crystal & symmetry & case & expt. & theory & remark & result \\
\hline
Cd27Be6Ga2S35 & P1 & - & - & r²SCANh & - & cell volume per atom 23 A^3/atom \\
Al$_2$GaSrLiN$_4$ & No. 2 & - & - & DFT-r2SCAN & - & ΔH$_f$ -1.1 eV per atom \\
P$_{15}$S$_2$ & No. 7 & - & - & r²SCAN+D4 & - & ΔH$_f$ 0.0 eV per atom \\
Ni3Rh2 & Immm & - & - & DFT-r2SCAN & - & cell volume per atom 12 A^3/atom \\
CaSrSi & No. 62 & - & - & DFT-PBEsol & - & computed electronic band gap 0.3 eV \\
Ag8PbMg16CdGa6S32 & P1 & (10-1) surface & - & DFT-r2SCAN & - & surface formation energy 0.6 J m⁻² \\
RbYSe2 & R-3m & - & - & DFT-r2SCAN & - & density ρ 4.49 g/cm³; decomposition energy (negative if stable) -160 meV per atom; cohesive energy 4.52 eV per atom \\
cubic spinel zinc gallium oxide & - & start: HSE06 & - & GW (G0W0@HSE06) & - & computed electronic band gap 5.5 eV \\
CuSbTe & I41md & - & - & DFT-r2SCAN & - & cell volume per atom 28 A^3/atom \\
Pd$_5$As & No. 12 & - & - & DFT-r2SCAN & - & G 46 GPa; Young modulus 125 GPa \\
GaTi$_6$C$_5$Sb & No. 156 & face: (0 1 5) & - & DFT-r2SCAN & - & proportion of the equilibrium crystal habit covered by {015} faces 34 % \\
NbTi$_2$N$_3$(001) surface & No. 129 & - & - & DFT-r2SCAN & - & work function 2.8 eV \\
ScTl$_2$SbSe$_4$(0001) surface & No. 166 & - & - & r²SCAN+rVV10 & - & surface formation energy 0.3 J m⁻² \\
Bi$_4$Ca$_{12}$K$_3$Se$_3$Br$_9$ & No. 223 & - & - & DFT-r2SCAN & - & cell volume per atom 32 A^3/atom \\
B$_2$O$_2$S & No. 193 & - & - & DFT-r2SCAN & - & density ρ 1.75 g/cm³; decomposition energy (negative if stable) 55 meV per atom; cohesive energy 5.98 eV per atom \\
Rh$_3$Y$_4$(110) surface & No. 220 & - & - & DFT-r2SCAN & - & surface formation energy 1.2 J m⁻² \\
Zr$_2$CaO$_4$ & No. 63 & - & - & DFT-r2SCAN & - & bulk modulus B 162 GPa \\
MnLa$_3$Si$_5$ & No. 43 & - & - & DFT-r2SCAN & - & ΔH$_f$ -0.7 eV per atom \\
Ruddlesden-Popper Fe$_2$La$_2$BaO$_7$ & - & - & - & r²SCAN+U & - & bulk modulus B 159 GPa \\
orthorhombic magnesium metasilicate perovskite & - & - & density 4.11 g/cm³ (bridgmanite) & DFT-r2SCAN & - & density ρ 4.10 g/cm³; decomposition energy (negative if stable) 201 meV per atom; cohesive energy 5.85 eV per atom \\
Cd$_4$Ag$_{15}$O$_{20}$(100) surface & No. 83 & - & - & DFT-r2SCAN & - & surface formation energy 0.5 J m⁻² \\
Ag$_2$RbTe$_2$(001) surface & No. 139 & slab: large & - & DFT-r2SCAN & - & COOH adsorption energy (r2SCAN) -0.51 eV; HCOO adsorption energy (r2SCAN) -0.74 eV; r2SCAN adsorption energy difference (COOH minus HCOO) 0.23 eV \\
Ti$_2$PtMgLi$_2$O$_8$ & No. 96 & - & - & DFT-HSE06 & - & computed smallest direct band-gap energy E$_g$,dir 4.03 eV \\
Y2Al25N27 & F222 & - & - & DFT-r2SCAN & - & ΔH$_f$ -1.6 eV per atom \\
AlGa$_4$N$_5$ & No. 115 & start: r²SCAN & Al0.2Ga0.8N (alloy, wurtzite, P63mc): band gap 3.88 eV (film, 295 K, optical transmission) & G0W0@r²SCAN & - & smallest direct quasiparticle gap from G0W0 on top of r2SCAN 3.64 eV; ΔE$_g$ (direct minus fundamental, G0W0 from r²SCAN) 0.00 eV \\
Ni$_4$MgO$_5$ & No. 194 & - & - & r²SCAN+U & - & cell volume per atom 9 A^3/atom \\
Bi3HfGeTa11O36 & P1 & - & - & r²SCANh & with spin-orbit coupling & decomposition energy (negative if stable) 46 meV per atom \\
IrSi$_{64}$ & No. 166 & - & - & DFT-r2SCAN & - & cell volume per atom 20 A^3/atom \\
ZrTaOs2 & Fm-3m & (111) surface & - & DFT-r2SCAN & - & work function 3.1 eV \\
In4As3P & Pmm2 & (010) surface & - & band alignment in G0W0 (on r²SCAN's bands) & - & IP (G0W0) 5.61 eV; one-shot GW electron affinity at the most stable facet 5.05 eV \\
HgZn3TeSe3 & R3m & - & - & r²SCAN+rVV10 & - & G 22 GPa; Young modulus 60 GPa \\
AgNaRbSeCl & No. 36 & - & - & optB86b-vdW & - & density ρ 3.98 g/cm³; decomposition energy (negative if stable) 41 meV per atom \\